| crystal | symmetry | case | functional | remark | result | lab value |
|---|---|---|---|---|---|---|
| tungsten(IV) sulfide | - | nanosheet | DFT (LDA) | - | VBM depth below vacuum 5.9 eV | - |
| 2H-tungsten(IV) selenide | P6_3/mmc, no. 194 | Bi substituting for W (Bi_{W}), 1 in 8 | DFT-PBE | doubtful | total spin moment m_s of the cell 0.000 Bohr magnetons; maximum spin magnetic moment on a single atom 0.000 Bohr magnetons | - |
| ZrV2H4 | I4_1/a, no. 88 | - | PET-OMat-S (machine-learned potential) | - | compression modulus 162 GPa | - |
| Mg3Cd3S3Te2Se | P31m | - | PET-MAD-S 1.6 (machine-learned potential) | - | enthalpy of formation -1.0 eV per atom | - |
| face-centered cubic cobalt metal | - | (111) facet, 6.1 Å film | DFT-PBE | - | avg. NN distance r_NN 2.456 Å; film thickness (nucleus to nucleus) 3.986 Å; shortest interatomic distance 2.456 Å | - |
| V2TaNbO8 | Pmm2, no. 25 | - | DFT (LDA) | - | magnetization M 0.3 μ_B/atom | - |
| ordered Sn0.5Ge0.5S2 | I-4, no. 82 | Bi substituting for Ge (Bi_{Ge}), 1 in 5 | DFT-PBEsol | - | lattice parameter along the a axis 5.684 Å; lattice constant c 9.708 Å; mean dopant–neighbour distance over the 4 closest atoms 2.599 Å; atomic volume change ΔΩ/Ω_0 2.827 % | - |
| WMoS2Te2 | Cm | Sb substituting for Mo, 1 in 6 | r2SCAN+rVV10 | - | theoretical HOMO-LUMO energy gap ΔE_HL 0.000 eV | - |
| GeSi4C | Imm2, no. 44 | (010) facet, 7.3 Å film | DFT-PBE | - | DOS within ~0.2 eV of E_F 0.200 states/eV per atom | - |
| ordered In0.25Ga0.75Se | P3m1, no. 156 | S substituting for Se (S_{Se}) (site 3 of 4), 1 in 16 | PBE+D3 | doubtful: it includes the strain energy of another functional's geometry | substitution energy E_sub -0.2 eV | - |
| Ruddlesden–Popper Sr3V2O7 | - | N substituting for O (N_{O}) (site 3 of 3), 14.3% N | DFT (LDA) | doubtful: the average over energy may be far from the value at the Fermi level itself, and can even change the other way | DOS within ~0.4 eV of E_F 0.233 states/eV per atom | - |
| TaVO5 | P2_1/m, no. 11 | - | SCAN | - | theoretical largest energy gap near the Fermi level 1.817 eV; theoretical HOMO-LUMO energy gap ΔE_HL 1.817 eV | - |
| InGaAlAs3 | Imm2, no. 44 | (010) facet, 8.3 Å film | PBE0@PBE | - | theoretical bandgap energy 2.4 eV | - |
| Sn2GeSeTe2 | P3m1, no. 156 | neutral vacancy on the Sn sublattice (V_{Sn}) (next to 6 Te), 24-atom cell | DFT (r2SCAN) | - | average outward displacement of the defect's nearest neighbors -0.036 Å; max. displacement of host atoms 0.390 Å | - |
| ordered GaAs0.8Sb0.2 | Cm, no. 8 | (010) facet, 8.3 Å film | DFT (r2SCAN) | - | VBM depth below vacuum 5.1 eV | - |
| CoCuAl2 | Pmn2_1, no. 31 | (100) facet, 6.2 Å film | DFT-PBEsol | - | work function φ 4.7 eV | - |
| Ba2BiSbO4Cl2 | Amm2, no. 38 | - | DFT (r2SCAN) | - | lattice parameter along the a axis 5.631 Å; unit-cell parameter b 5.888 Å; lattice constant c 12.98 Å | - |
| CsRbPdBiAs | Amm2, no. 38 | - | RPBE | doubtful: it includes the strain energy of another functional's geometry | mixing enthalpy with respect to Amm2 Cs2PdBiAs and Amm2 Rb2PdBiAs -0.126 meV atom⁻¹ | - |
| LaYO2I2 | Imma | - | r2SCAN+rVV10 | - | isotropic shear modulus μ (Hill approximation) 23.38 GPa; VRH-averaged elastic modulus E 57.12 GPa; maximum zone-centre vibrational frequency of the computational cell 554.9 cm⁻¹; mixing enthalpy with respect to P4/nmm LaOI and P4/nmm YOI 12.20 meV atom⁻¹; ν_VRH 0.222 | - |
| Ra | Im-3m | (110) surface, 17.9 Å film | DFT (r2SCAN) | - | work function φ 2.3 eV | - |
| nickel monoaluminide | R-3m, no. 166 | - | DFT-PBEsol | - | volume per atom 12 Å3/atom | NiAl (Pm-3m): volume = 11.96 Å³/atom (diffraction) |
| In2Al2P3As | Amm2, no. 38 | neutral antisite In on the Al sublattice (In_{Al}) (next to 4 P), 32-atom cell, from the pure elements | DFT (LDA) | doubtful: it includes the strain energy of another functional's geometry | formation enthalpy 0.5 eV | - |
| NbMo | I4_1/amd, no. 141 | (110) facet, 4.5 Å film | DFT (LDA) | doubtful: the k-mesh, or the interpolation on it, may be too coarse | DOS within ~0.2 eV of E_F 1.294 states/eV per atom | - |
| BiSbSe2Te | R3m, no. 160 | nanosheet, 1 layer | DFT (LDA) | - | theoretical bandgap energy 0.7 eV | bulk BiSbSe2Te (phase not stated): band gap = 0.3 eV (single crystal, approximate, bulk gap of topological insulator) |
| hexagonal YPdAl | P-62m, no. 189 | - | DFT (LDA) | doubtful: it relaxed to a cell whose proportions differ from the given one's by over 8% | volume per atom 19 Å3/atom | - |
| TaW2Mo2 | Fmm2, no. 42 | - | PET-OMAD-S (machine-learned potential) | - | isotropic shear modulus μ (Hill approximation) 93.97 GPa; VRH-averaged elastic modulus E 251.2 GPa | - |
| tetragonal LaC2 | I4/mmm | - | DFT-PBEsol | - | DOS within ~0.4 eV of E_F 0.328 states/eV per atom | - |
| ordered GeS0.5Se0.5 | P2_1/m, no. 11 | nanosheet, 1 layer | PET-OMat-S (machine-learned potential) | doubtful: it includes the strain energy of another functional's geometry | enthalpy of formation -0.2 eV per atom | - |
| ordered CoGe0.5Si0.5 | P2_1, no. 4 | - | DFT-PBE | - | shortest interatomic distance 2.319 Å | - |
| Nb4TiN5 | I4/mmm, no. 139 | (110) facet, 6.6 Å film | DFT-PBE | - | avg. NN distance r_NN 2.109 Å; film thickness (nucleus to nucleus) 4.613 Å; shortest interatomic distance 2.016 Å | - |
| VWCo2Si2 | Pmc2_1, no. 26 | (010) facet, 20.4 Å film | PET-OMat-S (machine-learned potential) | - | specific surface energy 2.8 J/m² | - |
| Sn4S6TeSe | R3m, no. 160 | - | PBE+D3(BJ) | - | enthalpy of formation -0.4 eV per atom | - |